DFT results

| Compound | Space group | Method | V/N [Å^3/atom] | measured |
|---|---|---|---|---|
| rock salt CdO | - | r²SCAN | 13.0 | volume = 12.94 Å³/atom (diffraction) |
| CdSSeZn | #24 | Stillinger-Weber (force field) | 23.7 | - |
| OSeTh | #129 | r²SCAN | 19.2 | volume = 18.88 Å³/atom (100 K, diffraction) |
| MoNW | #109 | SevenNet-l3i5 (machine-learned potential) | 12.2 | - |
| Pb2ZrTiO6 | Amm2 | MACE-MPA-0+D3(BJ) (machine-learned potential) | 13.9 | - |
| Ga2LaO6Y | #155 | MACE-MPA-0 (machine-learned potential) | 11.8 | - |
| AlAsIn2P2 | #156 | PET-OMAD-S (machine-learned potential) | 24.5 | - |
| Cd3S2Se2Zn | #8 | PET-OMAD-S (machine-learned potential) | 24.9 | - |
| YTaO4 | C2/m | SevenNet-0 (machine-learned potential) | 15.6 | YTaO4 (P2/c): volume = 12.21 Å³/atom (diffraction) |
| C2Ge3 | #8 | PET-OMat-S (machine-learned potential) | 14.2 | - |
| Pb4Te3S | Pm-3m | LDA | 30.6 | - |
| AlAuTe2 | #156 | PET-OMat-S (machine-learned potential) | 31.6 | - |
| CO2 | P6222 | GGA-PBEsol | 8.1 | CO2 (Pa-3): volume = 14.82 Å³/atom (150 K, diffraction) |
| GeHfSi3Ti | #5 | PET-OMat-S (machine-learned potential) | 15.7 | - |
| AgLiS | #63 | LDA | 17.3 | - |
| rock salt SSn | #225 | GGA-PBE | 24.9 | volume = 24.39 Å³/atom (diffraction) |